DFT results

When a neutral Se vacancy in a sheet of HfSe2 (36-atom cell) is calculated with HSE06 (remark: doubtful), the cell spin magnetic moment is 0.000 Bohr magnetons.
We ran optB88-vdW on a two-dimensional structure of PtPBr (space group P3m1, no. 156) (5 layers thick) (remark: doubtful: it includes the strain energy of another functional's geometry) and found that its cleavage energy is 0.3 J/m2.
We ran PET-OMat-S (machine-learned potential) on MnMgK2F6 (space group C2/m, no. 12) and found that its mean atomic volume is 14 Å³/atom.
We ran r2SCAN on the (11-20) surface of TlAuP2 (space group R3m) (4.0 Å film) and found that its work function is 5.2 eV.
When MnFeGe4 (space group I422) is calculated with PBE, the magnetic moment per atom is 0.4 μB/atom.
When Cu (Fm-3m) is measured, the mean surface energy is 1.72 J/m² (at melting point). We ran PBE on a (110)-oriented Cu surface (space group Fm-3m, no. 225) (d_slab = 5.0 Å) and found that its surface energy σ is 2.0 J/m2.
In experiments on undoped TiZrBa2O6 (alloy, Pm-3m), the band gap is 3.3 eV (diffuse reflectance). When a substitutional Hf impurity at the Zr site in TiZrBa2O6 (space group Fm-3m, no. 225) (1 of 4 replaced) is calculated with PBEsol, the computed maximum gap around the Fermi energy is 2.407 eV and the computed energy gap between occupied and unoccupied states is 2.407 eV.
We ran PBEsol on a substitutional Nb impurity at the Sn site in perovskite SnBaO3 (1 of 8 replaced) (remark: doubtful) and found that its cell spin magnetic moment is 0.129 Bohr magnetons and its max. atomic spin moment ms is 0.014 Bohr magnetons.
When Ga3Al5Sb8 (space group Cm) is calculated with PBE, the harmonic average of the effective mass of holes over crystal directions is 0.077 m_0.
In the lab, WSSe (P3m1) shows an optical gap of 1.9 eV (film, 1 layer, 0 K, photoluminescence). We ran PBE+D3(BJ) on a two-dimensional structure of WSSe (space group Pm, no. 6) (2 layers thick) and found that its computed band gap is 1.3 eV.
We ran PBEsol on NaCsF2 (space group R-3m, no. 166) and found that its GH is 13.94 GPa, its Young's modulus E in the Hill approximation is 36.17 GPa, its c11 is 44.95 GPa, its c12 is 24.18 GPa and its c13 is 19.13 GPa.
When In substituting for Ge in rhombohedral CsGeBr3 (space group R3m) (1 in 7) is calculated with PBE+D3(BJ), the computed maximum gap around the Fermi energy is 0.431 eV and the computed energy gap between occupied and unoccupied states is 0.000 eV.
We ran MACE-MPA-0 (machine-learned potential) on a (10-10)-oriented 1T-PdTe2 surface (d_slab = 10.5 Å) and found that its surface energy σ is 0.3 J/m2.
Measurements on bulk ZnSe0.5Te0.5 (alloy, F-43m) find a band gap of 2.12 eV. We ran HSE06@PBE on a (11-20)-oriented Zn2SeTe surface (space group P3m1, no. 156) (d_slab = 6.2 Å) and found that its computed band gap is 2.9 eV.
When Ru5Pt (space group P-6m2) (under +1.5% of biaxial strain in the (0001) plane) is calculated with PBE, the N(E) within ~0.4 eV of EF is 0.983 states/eV per atom.
When a (001)-oriented BiSb surface (space group P2/m, no. 10) (d_slab = 6.4 Å) is calculated with PBE+D3(BJ) (remark: doubtful: the k-points may have missed a band edge, or a crossing of bands), the ionization potential is 3.7 eV.
We ran revTPSS on a (110)-oriented zinc-blende SiGe surface (H-capped slab of thickness 3.9 Å) and found that its electron affinity is 2.9 eV.
We ran PBE on Ge3Si3N8 (space group R3) and found that its computed maximum gap around the Fermi energy is 3.110 eV and its computed energy gap between occupied and unoccupied states is 3.110 eV.
When a (001)-oriented InI surface (space group Cmcm, no. 63) (d_slab = 7.0 Å) is calculated with HSE06@PBE, the computed band gap is 2.5 eV.
When AsF5 (space group I4/m, no. 87) is calculated with PBE+D3(BJ), the orientationally averaged electronic relative permittivity εr,∞ is 2.089, the directionally averaged long-wavelength refractive index is 1.445 and the birefringence Δn (ne − no) is 0.092.
We ran PBEsol on Ni substituting for Cu in Cu2TlTe2 (space group I4/mmm) (25% Ni) and found that its cell parameter a is 3.853 Å, its lattice constant c is 15.46 Å, its avg. dopant–NN distance (8 neighbors) is 2.627 Å and its relative change in mean atomic volume is -2.345 %.
When As substituting for Te (site 4 of 4) in MoSeTe (space group Cm) (12.5% As) is calculated with PBE, the computed energy gap between occupied and unoccupied states is 0.000 eV.
When a substitutional Cl impurity at the S site (site 2 of 3) in SnHfS3Se (space group P3m1, no. 156) (1 of 12 replaced) is calculated with PBE+D3(BJ), the cell parameter a is 3.661 Å, the lattice constant c is 11.79 Å, the avg. dopant–NN distance (3 neighbors) is 2.667 Å and the relative change in mean atomic volume is -0.256 %.
When a substitutional Zn impurity at the Ag site (site 3 of 3) in Ag3Sb (space group Pmm2, no. 25) (with 4.17% zinc) is calculated with PBE+D3(BJ), the N(E) within ~0.4 eV of EF is 0.294 states/eV per atom.
We ran revPBE+D3(BJ) on a (11-20)-oriented ilmenite-type SnMgO3 surface (space group R-3, no. 148) (d_slab = 10.7 Å) and found that its ionization potential is 6.4 eV.
When a substitutional Ni impurity at the Pd site in Pd2GdP2 (space group I4/mmm, no. 139) (1 of 10 replaced) is calculated with PBE, the cell parameter a is 4.104 Å, the lattice constant c is 9.884 Å, the avg. dopant–NN distance (4 neighbors) is 2.334 Å and the relative change in mean atomic volume is -1.424 %.
We ran AM05 on ZrHfCN (space group R-3m, no. 166) and found that its N(E) within ~0.4 eV of EF is 0.232 states/eV per atom.
We ran PBE+D4 on GaAl3In8P12 (space group P1, no. 1) (remark: doubtful: it includes the strain energy of another functional's geometry) and found that its E_mix (ref. In2GaP3 and In2AlP3, both Cm) is 0.290 meV per atom.
When a (110)-oriented LuYN2 surface (space group P4/mmm, no. 123) (d_slab = 7.1 Å) is calculated with WC (remark: doubtful: it includes the strain energy of another functional's geometry), the surface energy σ is 1.2 J/m2.
When a (110)-oriented diamond cubic Sn surface (H-capped slab of thickness 9.2 Å) is calculated with PBE (remark: doubtful: it includes the strain energy of another functional's geometry), the γ (relative to bulk and molecular H2) is 0.491 J/m2.
We ran PBE+D3(BJ) on a (11-20)-oriented GaIn2N3 surface (space group P3m1, no. 156) (d_slab = 6.8 Å) and found that its ionization potential is 5.3 eV.
We ran PW91 on a (010)-oriented MoW surface (space group Cmmm, no. 65) (d_slab = 4.5 Å) and found that its computed band gap is 0.0 eV.